How well do first-principles methods describe C6H4Cl2CoN2 (Pnma)?

Volume. Calculations give 13.42 Å³/atom with r2SCAN+rVV10. Measurements give 13.65 Å³/atom (298 K, diffraction).